First-principles data

1. rock-salt magnesium sulfide, (1 1 0) surface plane, 7.3 Å thick film: PW91 E_vac − E_VBM 5.25 eV
2. Ga3Li [Pm-3m, No. 221], (1 1 1) surface plane, 4.6 Å thick film: DFT-PBEsol (remark: doubtful) density of states N(E) averaged over approximately EF ± 0.2 eV 0.384 states/eV per atom
3. SrCuP [P63/mmc], neutral Cu interstitial, 24-atom cell, from the pure elements: DFT-PBEsol E_form 2.52 eV
4. ZrSe2 (zirconium diselenide), two-dimensional crystal: DFT-PBEsol a-axis lattice constant 3.738 Å, average nearest-neighbor distance 2.674 Å, thickness between the outermost atoms 3.158 Å, average bond length from Zr to its 6 closest atoms 2.674 Å
5. PdSe2 (palladium diselenide) [Pa-3, No. 205], (0 1 0) surface plane, 9.4 Å thick film: PET-OMAD-S (machine-learned potential) surface energy σ 0.31 J m⁻²
6. Ga5InN6 [Cm, No. 8], neutral nitrogen vacancy (site 1 of 6), 36-atom host supercell: PBEsol+D3(BJ) calculated largest energy gap near the Fermi level 2.008 eV, calculated occupied-unoccupied gap 0.000 eV
7. NiPS [P213, No. 198], bromine replacing sulfur, on 1 of 8 sublattice sites: TPSS density of states N(E) averaged over approximately EF ± 0.4 eV 0.500 states/eV per atom
8. rock-salt KCl [Fm-3m], (001) surface, 12.5 Å film: DFT-PBEsol (remark: doubtful) minimum atomic pair distance r_min 3.091 Å
9. NaLaO2 (sodium lanthanum oxide) [I41/amd, No. 141], (0 0 1) surface plane, 5.7 Å thick film: MACE-MPA-0 (machine-learned potential) surface energy σ 0.53 J m⁻²
10. InBr (indium(I) bromide) [Cmcm, No. 63], (0 1 0) surface plane, 18.1 Å thick film: DFT-PBE electron affinity (EA) 3.16 eV
11. AlVC2 [P3m1], under +2% of biaxial strain in the (0001) plane (on the ordered crystal's own axes): DFT-PBEsol density of states N(E) averaged over approximately EF ± 0.4 eV 0.356 states/eV per atom
12. HgNa4P2 [R-3m, No. 166]: DFT (r2SCAN) a-axis lattice constant 4.965 Å, unit-cell edge length c 25.53 Å; vs measured: a = 5.008, c = 25.447 Å (diffraction)
13. LaTe3 (lanthanum tritelluride), neutral lanthanum vacancy in a sheet, 32-atom host supercell: DFT-PBE (remark: doubtful) density of states N(E) averaged over approximately EF ± 0.4 eV 0.457 states/eV per atom
14. Fe [Fm-3m]: PET-MAD-S 1.6 (machine-learned potential) average volume per atom 9.8 Å^3/atom; vs measured: Fe (Im-3m): volume 11.78 Å³/atom (298 K, diffraction)
15. Na2TaNbO6 [R-3], (11-20) surface, 8.2 Å film: DFT-PBEsol E_vac − E_VBM 6.52 eV
16. tetradymite-type Sb2SeTe2: PBE+D3(BJ) a-axis lattice constant 4.190 Å, unit-cell edge length c 29.32 Å; vs measured: a = 4.188, c = 29.937 Å (302 K, diffraction)